First-principles data

Task: estimate the HSE06 with spin–orbit coupling result for Rb2TeSe4 (C2/m).
Answer: undoped Seebeck coefficient (900 K) -366 μV/K

Task: estimate the r2SCAN meta-GGA result for AlTa4C3 MAX phase (absolute temperature 300 K) (remark: metallic, and in good metals electrons carry most of the heat; the lattice part leaves out scattering by electrons, so may be too high).
Answer: electronic thermal conductivity by Wiedemann Franz at 300 K 15 W/(m K), lattice thermal conductivity 37 W/(m K), isotopically pure lattice thermal conductivity 38 W/(m K), lattice thermal conductivity in 100 nm grains 18 W/(m K), lattice thermal diffusivity 15 mm²/s, isochoric heat capacity 2.50 MJ/(m³ K) and heat capacity weighted anharmonic linewidth percent of frequency 0.31
In the lab, it shows a thermal conductivity of 19 W/(m K) (300 K, lattice part).

Q: What does r2SCAN meta-GGA give for Ag2CaGeS4 (I222)?
A: The electron Frohlich coupling is 1.21, the electron polaron binding is 29 meV, the electron polaron mass is 0.34 m_e, the hole Frohlich coupling is 1.53, the hole polaron binding is 37 meV and the hole polaron mass is 0.57 m_e.

Q: What does r2SCAN meta-GGA give for Na2PtC2 (P-3m1) (at 300 K)?
A: The cubic forces at classical thermal displacements percent of harmonic is 17, the four phonon percent of heat carrying phonons scattering is 18 and the tunnelling percent of conductivity is 2.

Q: What does r2SCAN meta-GGA give for AlCdIO6 (P-31c) (absolute temperature 600 K)?
A: The frequency below which heat is carried (50%) is 70 cm-1 and the frequency below which heat is carried (90%) is 279 cm-1.

Q: What does r²SCAN with spin–orbit coupling give for RuAsP (Pmn2_1) (remark: The undoped crystal's own electrons and holes change the coefficient by 10 μV/K or more up to 10¹⁹ per cm³ at 600 K and up to 10²⁰ at 900 K, and the second set's often at heavier doping and lower temperature too. Those values hang on the gap, and on giving electrons and holes the same relaxation time. r2SCAN usually makes a gap too narrow. HSE06 gives these bands a gap of 0.95 eV)?
A: The undoped conductivity over relaxation time (c, 300 K) is 0.00039 ×10¹⁸ per Ω m s, the undoped conductivity over relaxation time (c, 600 K) is 0.11 ×10¹⁸ per Ω m s and the undoped conductivity over relaxation time (c, 900 K) is 0.91 ×10¹⁸ per Ω m s.

Task: estimate the r²SCAN+U result for tungsten dioxide (Fm-3m).
Answer: formation energy -2.03 eV/atom
Experimentally, WO2 (P21/c) has a formation enthalpy of -589.6 kJ/mol (298 K, Kubaschewski thermochemical tables).

Task: estimate the HSE06 with spin–orbit coupling result for valence-band holes in calcium hydroxide (C2/c).
Answer: highest power factor over relaxation time (300 K) 11 ×10¹⁰ W/(m K² s), highest power factor over relaxation time (600 K) 20 ×10¹⁰ W/(m K² s) and highest power factor over relaxation time (900 K) 22 ×10¹⁰ W/(m K² s)